* rhombohedral NaClF₆ (R3̄m): DFT-LDA theoretical energy band gap 2.77 eV
* cubic Cs₂RbIrO₆ (Fm3̄m): DFT-LDA theoretical energy band gap 0.51 eV
* orthorhombic Hg₂MgZnSe₄ (Ama2): TPSSh theoretical energy band gap 0.87 eV
* hexagonal cadmium telluride, +1.6% isotropic strain within the (101̄0) plane: GGA-PBEsol theoretical energy band gap 0.57 eV [expt.: CdTe (P63mc): band gap 1.47 eV (film, UV-Vis absorption)]